Formula & Symmetry & System & Functional & Remark & Result & measured \\
\hline
hexagonal FeGe & P6/mmm & (10-10) surface, 10.0 Å film & CHGNet 0.3.0 (machine-learned potential) & - & surface energy per unit area 1.01 J m-2 & - \\
orthorhombic Ba$_{2}$SiO$_{4}$ & - & substitutional N on the O site (3-fold site), 1/16 substitution & GGA-PBE & - & M$_{tot}$ per cell 1 Bohr magnetons; maximum local spin moment 0.894 Bohr magnetons & - \\
orthorhombic VNbO$_{4}$ & Imm2, #44 & - & optB88-vdW & doubtful & mean density of states in a window of roughly ±0.2 eV centred on E$_{F}$ 0.186 states/eV per atom; spin polarization near the Fermi level 87.23 % & - \\
monoclinic PtPdSi$_{2}$ & P2$_{1}$/m, #11 & neutral vacancy on the Pd sublattice, simulation box of 32 atoms & GGA-PBEsol & - & mean radial displacement of the defect's first coordination shell (positive outward) -0.092 angstrom; maximum host-atom displacement 0.238 angstrom & - \\
Sc3In2Ga3BAl3N12 & P3 & - & PET-OMat-S (machine-learned potential) & - & G$_{H}$ 75.44 GPa; polycrystalline Young's modulus (Hill) 195.4 GPa; max. Γ phonon freq. (computed cell) 753.1 cm-1; mixing enthalpy with respect to P31m Sc$_{3}$Ga$_{5}$BAl$_{3}$N$_{12}$ and P31m Sc$_{3}$In$_{5}$BAl$_{3}$N$_{12}$ -12.65 meV/atom; ν (Hill average) 0.295; longitudinal wave velocity of the polycrystalline aggregate 7.408 km/s & - \\
cubic K$_{2}$OsBr$_{6}$ & - & substitutional Se on the Br site, 1/24 substitution & r²SCAN & doubtful: the result may have an error that comes from the set-up or the analysis & mean density of states in a window of roughly ±0.4 eV centred on E$_{F}$ 0.354 states/eV per atom & - \\
rhombohedral ordered Mg$_{0.6}$Zn$_{0.4}$O & R$\bar{3}$m, #166 & substitutional F on the O site (site 1 of 3), 1/20 substitution & GGA-PBE & - & cell length a 3.052 angstrom; unit-cell parameter c 37.37 angstrom; mean distance between the dopant and its 6 nearest neighbours 2.272 angstrom; per-atom volume change ΔV/V$_{0}$ 2.190 % & - \\
2H-WTe2 & P63/mmc & sheet, 4 layers & r2SCAN+rVV10 & - & cleavage energy E$_{cl}$ 0.38 J m-2 & - \\
triclinic In$_{6}$P$_{5}$As & P1, #1 & substitutional S on the P site (site 4 of 5), 1/10 substitution & GGA-PBE & - & theoretical gap between the highest occupied and lowest unoccupied levels 0.000 eV & - \\
HfTiS4 & P2/m & sheet, 2 layers & PET-OMat-S+D3(BJ) (machine-learned potential) & - & cleavage energy E$_{cl}$ 0.46 J m-2 & - \\
(110) zinc blende GaAs surface & - & 16.3 Å slab & GGA-PBEsol & - & IP 4.86 eV & ionisation energy = 5.47 eV ((110) face) \\
monoclinic BiSb$_{3}$Se$_{3}$Te$_{3}$ & Cm, #8 & substitutional S on the Se site (site 2 of 3), 1/9 substitution & PBE+D3 & doubtful: it includes the strain energy of another functional's geometry & energy of substitution 0.04 eV & - \\
cubic Co$_{9}$S$_{8}$ & Fm$\bar{3}$m, #225 & substitutional Mn on the Co site (6-fold site), 1/18 substitution & GGA-PBEsol & - & energy of substitution 0.04 eV & - \\
Ti2NbN3 & Immm & (001) surface, 4.5 Å film & GGA-PBEsol & - & mean density of states in a window of roughly ±0.2 eV centred on E$_{F}$ 0.590 states/eV per atom & - \\
orthorhombic Cu$_{2}$Zn & Cmcm, #63 & - & revPBE+D3(BJ) & - & mean density of states in a window of roughly ±0.2 eV centred on E$_{F}$ 0.258 states/eV per atom & - \\
tetragonal NbTe$_{4}$ & P4/mcc, #124 & - & GGA-PBE & - & cell volume per atom 30.4 A^3/atom & volume = 28.88 Å³/atom (diffraction) \\
Ba3AlAs3 & Cmce & neutral As vacancy (next to 1 Al), 28-atom cell & PBEsol+D3 & doubtful: the moment doesn't fit the electron count, so bands are partly filled on this k-mesh & M$_{tot}$ per cell 0.529 Bohr magnetons; maximum local spin moment 0.126 Bohr magnetons & - \\
(11$\bar{2}$0) trigonal K$_{2}$PtSi$_{2}$ surface & P$\bar{3}$m1, #164 & 5.7 Å slab & revPBE & - & IP 2.84 eV & - \\
orthorhombic ordered WS$_{1.5}$Te$_{0.5}$ & Pmn2$_{1}$, #31 & 2D form, thickness of 3 layers & r2SCAN+D3(BJ) & doubtful & work function 5.88 eV & - \\
TiVGe4 & F222 & Mn substituting for V, 1 in 6 & r²SCAN & doubtful & mean density of states in a window of roughly ±0.4 eV centred on E$_{F}$ 0.401 states/eV per atom; spin polarization near the Fermi level 4.34 %; M$_{tot}$ per cell 3.841 Bohr magnetons; maximum local spin moment 3.367 Bohr magnetons & - \\
CoSi2 & R-3m & under -2.25% of biaxial strain in the (111) plane & revPBE & - & mean density of states in a window of roughly ±0.4 eV centred on E$_{F}$ 0.349 states/eV per atom & - \\
α-PbO2-type GeO2 & Pbcn & neutral O vacancy, 24-atom cell, O-rich & PBE+D3(BJ) & doubtful: it includes the strain energy of another functional's geometry & formation energy 4.05 eV & - \\
Na3BiO4 & I-42m & - & r²SCAN & - & cell length a 5.158 angstrom; unit-cell parameter c 10.12 angstrom; ρ 4.216 g/cm^3; mean NN distance 2.115 angstrom; shortest interatomic contact 2.004 angstrom & - \\
MoWN2 & P-6m2 & (11-20) surface, 5.7 Å film & GGA-PBEsol & - & mean density of states in a window of roughly ±0.2 eV centred on E$_{F}$ 0.400 states/eV per atom & - \\
trigonal ordered SnS$_{1.5}$Se$_{0.5}$ & P3m1, #156 & substitutional I on the Se site, 1/4 substitution & PET-OMat-S (machine-learned potential) & doubtful: it includes the strain energy of another functional's geometry & energy of substitution 0.08 eV & - \\
TiSnO4 & Cmmm & - & LDA & - & cell volume per atom 10.9 A^3/atom & - \\
rhombohedral GaS & R$\bar{3}$m, #166 & 2D form, thickness of 2 layers & LDA & - & theoretical min. direct gap 1.893 eV & GaS (3-layer polytype, R-3m): band gap = 2.55 eV (film, room-temperature photoluminescence) \\
orthorhombic BaF2 & Pnma & - & SevenNet-0 (machine-learned potential) & - & cell volume per atom 18.9 A^3/atom & BaF2 (Fm-3m): volume = 19.86 Å³/atom (diffraction) \\
(11$\bar{2}$0) trigonal TiSiC$_{2}$ surface & P3m1, #156 & 6.5 Å slab & LDA & - & E$_{vac}$ − E$_{CBM}$ 3.75 eV & - \\
orthorhombic In$_{2}$Ga$_{4}$PAs$_{5}$ & Pmm2, #25 & substitutional Al on the Ga site (next to 3 As and 1 P), 1/8 substitution & GGA-PBEsol & - & energy of substitution -0.28 eV & - \\
Cd5STe4 & R3m & (11-20) surface, 6.7 Å film & LDA & - & surface energy per unit area 0.36 J m-2 & - \\
B2 HfCo & Pm-3m & (110) surface, 8.8 Å film & rev-vdW-DF2 & not the ground state; doubtful: it includes the strain energy of another functional's geometry & surface energy per unit area 1.88 J m-2 & - \\